compound; symmetry; system; theory; remark; result; observed
Cd2HgMgS4; Pmm2; -; r2SCAN; -; hole effective mass m_h* harmonically averaged over directions 0.707 mₑ; -
gold(III) oxide; #43; -; r2SCAN; doubtful: two programs disagree under PBEsol; calculated E_g^dir 1.512 eV; -
MgTi2Mo; P4/mmm; -; PET-OMat-S (machine-learned potential); -; bulk modulus B 85 GPa; -
ZrTi5Sn2; #139; -; PBEsol; -; "density of electronic states g(E) within roughly 0.4 eV on either side of the Fermi level 1.369 states/eV per atom; G_H 42.01 GPa; Young's modulus (Voigt–Reuss–Hill average) 112.8 GPa; maximum phonon frequency at Γ (simulation cell) 268.9 cm-1; Poisson's ratio (Hill) 0.342; v_L (polycrystal) 5.175 km/s"; -
InGa3P3As; #160; -; GFN1-xTB (tight binding); -; atomic volume 23.4 A^3/atom; -
Mg3ZnO4; #12; biaxial ε_∥ = +0.8%, (010) plane; PBEsol; -; atomic volume 9.6 A^3/atom; -
Au2PtIn; I4/mmm; -; SCAN; -; "density of electronic states g(E) within roughly 0.2 eV on either side of the Fermi level 0.351 states/eV per atom; mean magnitude of the group velocity on the Fermi surface 9.486 10⁵ m/s"; -
Ti2MoAlC2; P3m1; -; rMS-RPBEl; -; density of electronic states g(E) within roughly 0.4 eV on either side of the Fermi level 0.361 states/eV per atom; -
manganese distannide; #140; -; r2SCAN; -; magnetization M 1.17 μB/atom; -
BeHg4S4Te; R3m; -; PET-OMAD-S (machine-learned potential); -; ΔE_f -0.23 eV atom⁻¹; -
NbZr3Ti2N6; P-3m1; -; HSE06; -; ΔE_f -1.67 eV atom⁻¹; -
CaSO2; #41; -; PBEsol; -; total (electronic + ionic) dielectric constant 11.4; -
ZrMo; #129; -; r2SCAN; -; atomic volume 19.0 A^3/atom; -
baddeleyite-type hafnium oxide; -; +2.25% [001]/[010] shear strain; HSE06; -; calculated energy gap 5.63 eV; unstrained HfO2 (monoclinic, P21/c): band gap = 6.0 eV (approximate)
manganese aluminum; #221; biaxial ε_∥ = +2%, (111) plane; LDA; -; atomic volume 12.3 A^3/atom; -
Na4Au2PSb; #38; -; PET-OMat-S (machine-learned potential); -; "G_H 11.35 GPa; Young's modulus (Voigt–Reuss–Hill average) 30.04 GPa; Poisson's ratio (Hill) 0.323; v_L (polycrystal) 2.826 km/s; polycrystalline shear wave velocity 1.444 km/s; Debye temperature from elastic constants 166.2 K"; -
CsRbSe; #131; -; PBEsol; -; total (electronic + ionic) dielectric constant 6.7; -
Hf8Rh2AgAu; #139; -; HSEsol; -; "density of electronic states g(E) within roughly 0.4 eV on either side of the Fermi level 0.440 states/eV per atom; mixing enthalpy with respect to P4/mmm Hf4RhAu and P4/mmm Hf4RhAg -1.798 meV per atom"; -
copper gallium telluride; #166; -; PET-MAD-S 1.6 (machine-learned potential); -; ΔE_f -0.11 eV atom⁻¹; CuGaTe2 (I-42d): formation enthalpy = -168.2 kJ/mol
Li3AgTe; #176; -; rev-vdW-DF2; -; density of electronic states g(E) within roughly 0.2 eV on either side of the Fermi level 0.286 states/eV per atom; -
InGa3NP2As; #25; biaxial ε_∥ = +3%, (001) plane; PBEsol; -; atomic volume 19.8 A^3/atom; -
Ba2Pd3; Immm; -; BEEF-vdW; -; atomic volume 26.8 A^3/atom; -
3R-MoS2; R3m; -1% uniaxial strain along [1-100]; r2SCAN+D3(BJ); without LO-TO splitting; top zone-centre optical mode 473 cm-1; unstrained MoS2 (P63/mmc): highest zone-centre phonon = 470 cm⁻¹ (300 K, infrared reflectivity)
Pb2BiI; #166; -; vdW-DF3-opt2; -; calculated energy gap 0.00 eV; -